Calculated properties

Compound; Space group; System; Method; Theoretical band gap [eV]; measured
zinc blende Si0.5Ge0.5; -; -; GW (G0W0 from PBEsol); 0.99; Si0.5Ge0.5 (alloy, amorphous): optical gap = 1.43 eV (film, hydrogenated a-Si,Ge:H, about 50 at.% Ge, magnetron sputtered, Tauc plot)
CdSiCS; P3m1; -1.5% uniaxial strain along [0001], other dimensions held; DFT-HSE06; 1.69; -
AsPSeTe2; No. 160; -; r2SCAN0; 1.21; -
Ti3Si; No. 86; -; DFT-r2SCAN; 0.00; -
Se; No. 152; applied [0001]–[11-20] shear of +1.2%; DFT (LDA); 0.33; unstrained Se (gray, helical chains, P3121): band gap = 1.84 eV
ordered AlSb0.25As0.75; No. 215; (001)-plane biaxial strain: +1.5%; DFT-PBEsol; 0.57; -
BaPbZr2O6; No. 25; +0.5% axial strain in the [010] direction; DFT (LDA); 3.21; -
CsRbPbBrI5; No. 44; -; PBE+D3(BJ); 0.00; -
PbGa2H2; No. 164; -; PW91; 0.00; -
RbAu; Pm-3m; on the lattice of CsAu; r2SCAN+rVV10; 0.68; -
corundum-type In2O3; R-3c; +3% biaxial strain in the (0001) plane; DFT-PBE; 0.78; unstrained In2O3 (corundum type, R-3c): band gap = 3.0 eV (approximate)
KLaTi2O6; No. 38; -; DFT-HSE06; 3.52; -
L21 VFe2Al; -; -4.5% axial strain in the [001] direction; DFT-PBE; 0.00; -
RuCo3Si8; No. 65; (001)-plane biaxial strain: -0.75%; DFT-PBE; 0.00; -
ZnO; No. 123; (001)-plane biaxial strain: -3%; DFT (LDA); 0.00; unstrained ZnO (hexagonal): band gap = 3.2 eV (300 K, direct)
ordered Hf0.25Ti0.75O2; No. 65; +1.5% axial strain in the [010] direction; GFN1-xTB (tight binding); 1.47; -
galena (PbS); No. 225; NaCl-type starting structure; r2SCAN+rVV10; 0.59; band gap = 0.4 eV (bulk)
ordered Sc0.5Ga0.5N; No. 156; (11-20)-plane biaxial strain: +3%; HSEsol; 3.06; -
baddeleyite-type TiO2; No. 14; (001)-plane biaxial strain: +1.6%; DFT-HSE06; 3.67; unstrained TiO2 (anatase, I41/amd): band gap = 3.2 eV
Cs2SnI6; No. 225; -2% axial strain in the [111] direction; HSE06@PBE; 0.92; -
AlGaAsP; Pmm2; +2.4% biaxial strain in the (010) plane, other dimensions held; HSE06@PBE; 2.06; -
β-Si3N4; No. 176; -; DFT-PBEsol; 4.12; Si3N4 (cubic spinel, Fd-3m): band gap = 4.8 eV (powder, soft X-ray absorption and emission spectroscopy)
cubic perovskite BaTiO3; -; +0.5% axial strain in the [110] direction; DFT-PBE; 1.81; unstrained BaTiO3 (Pm-3m): band gap = 3.41 eV (thermal gap from high-temperature equilibrium conductivity (above 600 C), conductivity minimum vs PO2)
SnGe3Se4; Pm; on the lattice of SnGe3S4; DFT (LDA); 0.00; -